Experiment gives unstrained BaZrO3 (Pm-3m) a volume of 14.73 Å³/atom (diffraction). BaZrO3 (barium zirconate) [I4/mcm] (+1.5% biaxial strain in the (001) plane) was studied in PET-OMat-S+D3(BJ) (machine-learned potential) (remark: doubtful), where its V/N equals 15.3 Å^3/atom.

Zn8AgAu [P2/m] was studied in DFT-PBEsol (remark: without LO-TO splitting), where its highest optical phonon frequency at Γ equals 202 cm^-1.

SrBiBS4 [C2/m] was studied in DFT-PBEsol, where its ε∞ (isotropic average) equals 7.840 and its static refractive index n(0) averaged over directions equals 2.800.

Cd4GeS5 [I4/mmm] (on the lattice of Cd4SnS5) was studied in PET-MAD-S 1.6 (machine-learned potential) (remark: without LO-TO splitting), where its highest optical phonon frequency at Γ equals 252 cm^-1.

Zn5S2SeTe2 [Cm] was studied in LDA+U, where its calculated Eg equals 1.01 eV.

TmBi2S4Br [P4/mmm] was studied in mBEEF, where its heat of formation equals -0.82 eV per atom.

Within DFT-HSE06, ordered AlAs0.5Sb0.5 [R3m] (-1% uniaxial strain along [11-20]) is found to have a calculated lowest direct band-gap energy E_dir of 1.111 eV.

Nb3Ru4Ir [I4/mmm] was studied in optB88-vdW, where its calculated Eg equals 0.00 eV.

ordered ZnTe0.75Se0.25 [Amm2] was studied in r2SCAN+D3(BJ)-ATM, where its direction-averaged hole mass mh (harmonic mean) equals 0.326 m_e.

AgBiO2 [R-3m] was studied in DFT-HSE06 (remark: doubtful: it includes the strain energy of another functional's geometry), where its structural energy difference relative to the C2/m form equals 51.77 meV per atom.

Within DFT-r2SCAN, Ti2Ni2Ga [Cmmm] is found to have a V/N of 13.8 Å^3/atom.

Within DFT-PBEsol, Fe2Co [I4/mmm] is found to have a net magnetic moment μ of 2.30 Bohr magnetons per atom.

Within r2SCAN+rVV10, TlTeH [P-1] (-0.8% biaxial strain in the (100) plane) (remark: doubtful: the result may have an error that comes from the set-up or the analysis) is found to have a wavenumber of the lowest-lying optical phonon at the Brillouin zone centre (negative if imaginary) of -56.30 cm^-1.

Within MACE-MPA-0 (machine-learned potential), CoNi3 [R-3m] (+2.4% biaxial strain in the (0001) plane, other dimensions held) is found to have a strain-induced change in total energy of 18.43 meV per atom and an average in-plane normal stress (+ tensile, − compressive) of 10.47 GPa.

Within DFT (LDA), BaAu2Sb2 [P21/m] is found to have a V/N of 25.6 Å^3/atom.

Within WC, rocksalt indium monotelluride is found to have a DOS within ~0.2 eV of EF of 0.495 states/eV per atom and an average electron speed at the Fermi level of 9.468 10⁵ m/s.

Within PET-OMat-S (machine-learned potential), ordered BaTeSe0.5S0.5 [P1] (-1.2% biaxial strain in the (001) plane) is found to have a V/N of 37.3 Å^3/atom.

Experimentally, unstrained SiO2 (amorphous) has a refractive index of 1.46 (glass). Experimentally, unstrained SiO2 (phase not stated) has an electronic permittivity of 2.3 (from n squared). Within DFT-r2SCAN, moganite (SiO2) [C2/c] (+0.5% biaxial strain in the (010) plane) is found to have a wavenumber of the lowest-lying optical phonon at the Brillouin zone centre (negative if imaginary) of 61.27 cm^-1, an ε∞ (isotropic average) of 2.362 and a static refractive index n(0) averaged over directions of 1.537.

BaSr2SnO [P4/mmm] was studied in DFT-r2SCAN, where its Hill-averaged shear modulus GH equals 34.09 GPa, its E_Hill equals 81.82 GPa, its maximum phonon frequency at Γ (simulation cell) equals 252.5 cm^-1, its formation energy referenced to the Pm-3m phases of Ba3SnO and Sr3SnO equals 27.00 meV per atom, its polycrystalline Poisson's ratio ν (Hill average) equals 0.200 and its polycrystalline longitudinal elastic wave velocity vl equals 4.230 km/s.

Within DFT-HSE06, Si7C [Pm] (remark: without LO-TO splitting) is found to have a highest optical phonon frequency at Γ of 720 cm^-1.

Y2TeSeF2 [C2/m] (-0.5% biaxial strain in the (010) plane) was studied in MACE-MPA-0 (machine-learned potential), where its strain-induced change in total energy equals 0.415 meV per atom and its average in-plane normal stress (+ tensile, − compressive) equals -0.568 GPa.

Cs2NaInCl6 [Fm-3m] was studied in HSE06+BSE, where its binding energy Eb of the lowest-energy direct exciton equals 0.930 eV and its refractive index n at 589 nm with electron-hole interaction equals 1.847.

Ba2CdB2O6 [C2/m] was studied in DFT-r2SCAN, where its wavenumber of the lowest-lying optical phonon at the Brillouin zone centre (negative if imaginary) equals 84.37 cm^-1, its ε∞ (isotropic average) equals 3.364 and its static refractive index n(0) averaged over directions equals 1.834.

ordered Mg0.4Cd0.4Zn0.2Te [R3m] was studied in DFT-PBEsol (remark: without LO-TO splitting), where its highest optical phonon frequency at Γ equals 276 cm^-1.